Simulation summary

CaSnSiO5 (C2/c); r2SCAN+D3 (remark: of the electrons alone, at long wavelengths); refractive index (RI) 1.79; refractive index anisotropy (Δn) 0.0478 [experimental value: refractive index = 1.784 (malayaite, at 589 nm, single value given for biaxial mineral)]
powellite (CaMoO4), geometry: r2SCAN; QSGW with the vertex; theoretical energy band gap 6.5 eV [experimental value: band gap = 3.79 eV (tetragonal scheelite, powder, UV-vis diffuse reflectance)]